Calculations on tetragonal Y$_{3}$Ta$_{2}$N$_{5}$O$_{2}$ (I4/mmm) (external pressure of 15 GPa) with PBEsol yield a volume of 12 Å³ per atom.

With PET-OMAD-S (machine-learned potential), we obtain for monoclinic B$_{8}$AsP$_{3}$Sb$_{4}$ (C2) a volume of 15 Å³ per atom.

With PBEsol, we obtain for monoclinic SnGe$_{5}$SeTe$_{5}$ (Pm) a volume of 26 Å³ per atom.

Calculations on hexagonal RbAlPH (P6$_{3}$mc) with HSE06 yield a volume of 22 Å³ per atom.

With HSE06, we obtain for tetragonal CsBH$_{2}$F$_{2}$ (P$\bar{4}$m2) (Pmm2 site ordering, fraction of unlike pairs = 0%) a volume of 19 Å³ per atom.

Calculations on TiCo7 (Fm-3m) (-0.75% biaxial strain in the (001) plane) with LDA yield a volume of 10 Å³ per atom.

With PBEsol, we obtain for trigonal ScGaAl$_{2}$O$_{6}$ (P$\bar{3}$m1) a volume of 10 Å³ per atom.

With PBEsol, we obtain for cubic GeS (Fm$\bar{3}$m) a volume of 19 Å³ per atom. When GeS (Pnma) is measured, the volume is 20.48 Å³/atom (diffraction).

With PBEsol, we obtain for orthorhombic VCu$_{5}$ (Cmmm) a volume of 12 Å³ per atom.

Calculations on tetragonal Ti$_{2}$NbCu$_{6}$Al$_{3}$ (P4/mmm) (-1% equibiaxial strain in (001)) with PBEsol yield a volume of 13 Å³ per atom.

Calculations on Bi2Si3O9 (P63/m) (at 2 GPa) with r²SCAN yield a volume of 13 Å³ per atom.

Calculations on tetragonal Zr$_{5}$WZn$_{2}$ (I4/mmm) with CHGNet 0.3.0 (machine-learned potential) yield a volume of 20 Å³ per atom.